Computed values

Calculations on YTaO4 (P-4m2) with r2SCAN (remark: without LO-TO splitting) yield a highest zone-center phonon of 675 cm-1. In the lab, YTaO4 (C2/c) shows a highest zone-centre phonon of 825 cm⁻¹ (powder, Raman at room temperature).
With vdW-DF-cx, we obtain for 1T-PtSe₂ ((0001) plane strained biaxially by -2%) a density of states within about 0.2 eV of the Fermi level of 0.241 states/eV per atom, a mean Fermi velocity of 4.316 10⁵ m/s, an energy relative to the unstrained cell of 9.368 meV/atom and a mean in-plane stress, positive in tension of -3.721 GPa.
Calculations on KBi2 (Fd-3m) with TPSS (remark: doubtful) yield a density of states within about 0.2 eV of the Fermi level of 0.616 states/eV per atom.
Calculations on Td-WSe₂ with PBE+D3(BJ) yield a density of 9.259 g/cm³, a mean distance to the nearest neighbour of 2.548 Å, a lattice constant a of 3.288 Å, a lattice constant b of 5.909 Å, a lattice constant c of 12.62 Å and a mean distance from the Se site to its 3 nearest neighbours of 2.572 Å. As measured, WSe2 (hexagonal, P63/mmc) has a density of 9 g/cm³.
With vdW-DF-cx, we obtain for orthorhombic Hf₂ZrTi₂N₅ (Imm2, No. 44) ((001) plane strained biaxially by +3%) a density of states within about 0.2 eV of the Fermi level of 0.385 states/eV per atom, an energy relative to the unstrained cell of 30.42 meV/atom and a mean in-plane stress, positive in tension of 14.25 GPa.
Calculations on cubic SrBaRu₂O₆ (Fm3̄m, No. 225) with PET-OMat-S (machine-learned potential) yield a shear modulus (Hill average) of 67.23 GPa, a Young's modulus (Hill average) of 175.9 GPa, an elastic constant C11 of 238.6 GPa, an elastic constant C12 of 110.0 GPa, an elastic constant C44 of 69.24 GPa and a Poisson's ratio (Hill average) of 0.308.
With PBE+D3, we obtain for S (P3121) (remark: without LO-TO splitting) a highest zone-center phonon of 472 cm-1. In experiments on S (Fddd), the highest zone-centre phonon is 476.8 cm⁻¹ (vibrational spectroscopy below 20 K).
With r2SCAN, we obtain for Pt (Fm-3m) a density of states within about 0.2 eV of the Fermi level of 1.748 states/eV per atom, a mean Fermi velocity of 4.364 10⁵ m/s, a shear modulus (Hill average) of 51.97 GPa, a Young's modulus (Hill average) of 146.7 GPa, an elastic constant C11 of 333.4 GPa and an elastic constant C12 of 245.1 GPa. As measured, it has a shear modulus of 61 GPa (polycrystal, 291 K, pure, cast), a Young's modulus of 170 GPa (polycrystal, wire), a C11 of 347 GPa (fcc) and a C12 of 251 GPa (cubic, single crystal, 298 K).
Calculations on CuO (F-43m) with r2SCAN yield a volume of 11 Å³/atom. Measurements on CuO (C2/c) find a volume of 10.13 Å³/atom (diffraction).
Calculations on monoclinic HfTi₂V₃N₆ (C2/m, No. 12) (uniaxially strained by +1% along [001]) with r2SCAN yield a volume of 10 Å³/atom.
Calculations on KBiTi2O6 (I-42m) with MACE-MPA-0+D3(BJ) (machine-learned potential) yield a formation energy of -2.6 eV/atom.
Calculations on TiSiO4 (F-43m) with r2SCAN yield an electron effective mass of 4.03 m_e.
Calculations on CsInSe3 (P21/c) with PBEsol yield a calculated smallest direct gap of 1.364 eV.
With PBE, we obtain for KNbH3 (Pm-3m) a density of 3.558 g/cm³, a mean distance to the nearest neighbour of 2.154 Å, a lattice constant a of 3.979 Å and a mean distance from the Nb site to its 6 nearest neighbours of 1.990 Å.
Calculations on monoclinic Mg₄ZrSnO₈ (P2/m, No. 10) (+4.5% biaxial strain in (001), no Poisson relaxation) with r2SCAN yield a mean distance to the nearest neighbour of 2.072 Å, a shortest distance from Mg to its first shell of neighbours of 2.059 Å and a longest distance from Mg to its first shell of neighbours of 2.536 Å.
Calculations on rhombohedral LuGa₂AlO₆ (R3, No. 146) (R3 ordering, 23% unlike pairs) with PBE yield an energy relative to the R3 order with 46% unlike pairs of -5.890 meV/atom.